First-principles data

We ran PET-OMat-S (machine-learned potential) on Y3Sc3Zn2N2 (R-3m) and found that its volume is 19 Å³/atom.

When Heusler FeCo₂Ga is calculated with r²SCAN, the formation energy is -0.3 eV/atom. When it is measured, the formation enthalpy is -103.2 kJ/mol (powder, 298 K, high-temperature direct synthesis calorimetry).

When C₈H₁₀Se₄ (P2₁) is calculated with HSE06+D3, the theoretical smallest direct gap is 2.483 eV.

When monoclinic NbTe2 (C2/m) (+2.25% uniaxial strain along [010]) is calculated with r²SCAN, the lattice constant a is 14.90 Å, the lattice constant b is 3.777 Å, the lattice constant c is 9.580 Å, the density is 6.923 g/cm³, the mean distance to the nearest neighbour is 2.754 Å and the shortest distance from Nb to its first shell of neighbours is 2.675 Å. Experimentally, NbTe2 (C2/m) has a = 19.39, b = 3.64, c = 9.38 Å (powder, X-ray diffraction, on the paper's own axes). Experimentally, unstrained NbTe2 (C2/m) has a density of 7.6 g/cm³.

When ScCuSSe (C2/m) is calculated with PET-OMAD-S (machine-learned potential) (remark: without LO-TO splitting), the highest zone-center phonon frequency is 312 cm-1.

When C₂₂H₁₈O₂ (P1̄) (at 2 GPa) is calculated with LDA (remark: doubtful), the mean electron effective mass is 4.65 m_e.

When UV₂ (Fd3̄m) (+4.5% uniaxial strain along [001]) is calculated with r2SCAN+SOC, the volume is 16 Å³/atom.

We ran SevenNet-l3i5+D3(BJ) (machine-learned potential) on C4Cl3CoO4Ge (R3) (at 2 GPa) (remark: without LO-TO splitting) and found that its highest zone-center phonon frequency is 2113 cm-1.

When RuCuAl₃ (I4mm) (+6.75% shear strain between [110] and [001]) is calculated with r²SCAN, the density of states within about 0.2 eV of the Fermi level is 0.237 states/eV per atom, the energy relative to the unstrained cell is 22.21 meV/atom and the shear stress is 7.894 GPa.

When C₃₄H₂₈N₄ (C2/m) (at 3 GPa) is calculated with HSE06+D3(BJ), the theoretical band gap is 1.6 eV.

We ran PBEsol on NiAuSb₄ (P4/mmm) (remark: doubtful: two programs disagree under PBEsol) and found that its extinction coefficient at 589 nm is 4.536.

When CaBi₂ZrO₆ (R3) is calculated with MS2 (remark: doubtful: it includes the strain energy of another functional's geometry), the formation energy is -2.4 eV/atom.

When HfCo₂P₂ (I4/mmm) is calculated with HSE06, the density of states within about 0.2 eV of the Fermi level is 0.220 states/eV per atom, the spin polarisation near the Fermi level is -17.54 % and the largest spin moment on one atom is 0.835 μB.

When MgCuP (P4/nmm) is calculated with MS2, the volume is 15 Å³/atom.

When CuIn₄ (I4₁/a) is calculated with PET-OMat-S (machine-learned potential), the formation energy is 0.0 eV/atom.

When Sb3S4 (R-3m) is calculated with LDA, the lowest optical phonon at the zone centre (negative if imaginary) is 48.57 cm⁻¹.

We ran AM05 on Nb₂Mo₂AgCu₃ (P4mm) and found that its density of states within about 0.2 eV of the Fermi level is 0.801 states/eV per atom.

When InGaAlTe₄ (P4̄) (P-4 order with 67% unlike pairs) is calculated with HSE06 (remark: doubtful: it includes the strain energy of another functional's geometry), the formation energy is -0.4 eV/atom.

When CuBiW2O8 (P1) (at 5 GPa) is calculated with GW (G₀W₀@r2SCAN), the theoretical band gap is 1.7 eV. Experiment gives CuBiW2O8 (P1) at ambient pressure a band gap of 1.97 eV (powder, band-edge photoluminescence).

When Mn₇Sn (Fm3̄m) is calculated with PET-OMat-S (machine-learned potential) (remark: without LO-TO splitting), the highest zone-center phonon frequency is 308 cm-1.

We ran PBEsol on SrPdMnGe2 (I-4m2) and found that its net magnetic moment is 0.6 μB/atom.

When TaNiGa (F4̄3m) is calculated with SevenNet-l3i5 (machine-learned potential), the bulk modulus is 172 GPa.

We ran r²SCAN on Mg2Sc2Li (I4/mmm) and found that its lattice constant a is 3.460 Å, its lattice constant c is 18.61 Å, its density is 2.169 g/cm³, its mean distance to the nearest neighbour is 3.005 Å, its shortest distance from Sc to its first shell of neighbours is 2.971 Å and its longest distance from Sc to its first shell of neighbours is 3.460 Å.

We ran PBEsol on BaCuZnGe₂ (I4̄m2) (remark: without LO-TO splitting) and found that its highest zone-center phonon frequency is 198 cm-1.